Computed values

Calculations on CsCl-type lithium auride (Pm-3m) with RPBE yield a volume per atom of 16 Å³ per atom.

Calculations on Pt6 Si5 (P2_1/m) (-1% [010] uniaxial strain) with PBEsol yield a volume per atom of 15 Å³ per atom.

With MACE-MPA-0 (machine-learned potential), we obtain for Pb2ZrTiO6 (Amm2) (+4.5% biaxial strain in the (001) plane) a strain-induced change in total energy of 41.80 meV/atom and a half-trace of the in-plane stress tensor (compression negative) of 9.825 GPa.

In the lab, Li2 S4 Sn1 Zn1 (phase not stated) shows a density of 3.173 g/cm³ (calculated from X-ray cell). Calculations on Li2 S4 Sn1 Zn1 (Pmn2_1) with PBE yield a D_calc of 3.092 g cm⁻³, a mean nearest-neighbor separation of 2.386 angstrom, a lattice constant a of 7.752 angstrom, a b of 7.006 angstrom, a unit-cell parameter c of 6.452 angstrom and a shortest interatomic distance involving Sn of 2.416 angstrom.

Calculations on PbSiC2 (P-3m1) with rev-vdW-DF2 yield a calculated band gap of 0.0 eV.

With PET-OMAD-S (machine-learned potential), we obtain for Hg3 S2 Se2 Zn1 (I4/mmm) a volume per atom of 21 Å³ per atom.

Calculations on BaHfO2S (P4/mmm) (at 3 GPa) with PBEsol yield a calculated band gap of 2.0 eV.

As measured, SnO2 (cassiterite, P42/mnm) has a size of the birefringence of 0.0973 (at 578 nm, 289 K). As measured, SnO2 (rutile, P42/mnm) has an electronic permittivity of 3.92 (low temperature) and a refractive index of 2.006. With PBE, we obtain for tin dioxide (R32) a wavenumber of the lowest-lying optical phonon at the Brillouin zone centre (negative if imaginary) of -49.03 cm^-1, an orientationally averaged electronic relative permittivity εr,∞ of 2.653, a directionally averaged long-wavelength refractive index of 1.629 and a birefringence (ne − no) of 0.070.

With PET-OMat-S (machine-learned potential), we obtain for Al5 Ni1 Pt1 (R3m) an elastic stiffness c44 of 33.79 GPa, a VRH Poisson's ratio of 0.362, a polycrystalline P-wave velocity of 4.952 km s⁻¹, an isotropic aggregate VS of 2.302 km s⁻¹ and a θD from the mean sound velocity of 313.4 K.

Calculations on ScB3N4 (P3m1) with r²SCAN yield a calculated band gap of 1.8 eV.

Calculations on Ag1 B2 C2 In1 (P-3m1) (external pressure of 3 GPa) with r²SCAN yield a calculated band gap of 0.0 eV.

Calculations on Mo1 Sn1 Te4 (P3m1) with rVV10 yield a volume per atom of 30 Å³ per atom.

In experiments on BaMnO3 (P63/mmc), the volume is 13.54 Å³/atom (diffraction). Calculations on 2H-BaMnO3 (P63/mmc) with MACE-MPA-0 (machine-learned potential) (remark: not the ground state) yield a volume per atom of 14 Å³ per atom.

Calculations on Ag1 Bi1 O12 Ta4 (P-1) (at the lattice parameters of AgBiV4O12) with PBE yield a calculated band gap of 2.2 eV.

With PBE, we obtain for C1 Ni3 Zn1 (Pm-3m) (biaxial ε∥ = +1%, (001) plane) an electronic DOS in a window of about ±0.2 eV centered on the Fermi energy of 0.831 states/eV per atom and a strain-induced change in total energy of 2.092 meV/atom.

Calculations on Fe2 Mn1 Ni5 Pd4 (Pmm2) (biaxial ε∥ = -1%, (001) plane) with PET-OMat-S (machine-learned potential) yield a strain-induced change in total energy of 1.730 meV/atom and a half-trace of the in-plane stress tensor (compression negative) of -2.202 GPa.